Calculated properties

neighborite (MgNaF3), (001)-oriented surface, film 10.7 angstroms in thickness by r²SCAN -> computed direct gap Eg,dir 6.872 eV
diamond cubic Si (Fd-3m), neutral Si vacancy, 32-atom cell by HSE06 (remark: doubtful) -> net magnetic moment of the simulation cell (spin only) 0.500 μ_B, largest local spin magnetic moment μ_spin 0.042 μ_B
PtZrS2Se2 (Pm) by PBE+D3(BJ) -> K0 43 GPa
1T-TiSe2, two-dimensional crystal, layer count 4 by PBE -> density of states N(E) averaged over approximately EF ± 0.2 eV 0.301 states/eV per atom
Cs2Pt3S4 (Fmmm) by PET-MAD-S 1.6 (machine-learned potential) -> formation energy per atom -0.92 eV/atom
ZnHgSeTe (R3m) by HSE06 -> computed direct gap Eg,dir 0.223 eV
(110) GeSe2 surface (I-42d), film 15.0 angstroms in thickness by PBE -> computed direct gap Eg,dir 1.411 eV; vs observed: bulk GeSe2 (P21/c): band gap = 2.74 eV (at an unstated temperature)
(11-20) AlInN2 surface (P3m1), film 6.6 angstroms in thickness by PBEsol+D3 -> ionization potential (IP) 5.44 eV